Calculated properties

ZnSiN2 (zinc silicon nitride) (#166), under 2 GPa by HSE06@PBE -> computed lowest direct band-gap energy E_dir 4.333 eV
Cu2YLaO4 (#164) by MN12-SX -> computed lowest direct band-gap energy E_dir 3.938 eV
ordered In0.5Al0.5P (#156), under 2 GPa by HSE06 hybrid DFT -> computed lowest direct band-gap energy E_dir 2.556 eV; vs experiment: In0.5Al0.5P (alloy, F-43m): smallest direct gap = 2.69 eV (film, 5 K)
ZnMoO4 (zinc molybdenum oxide) (#88) by DD-RSH-CAM -> computed lowest direct band-gap energy E_dir 4.297 eV; vs experiment: ZnMoO4 (wolframite, P2/c): band gap = 3.22 eV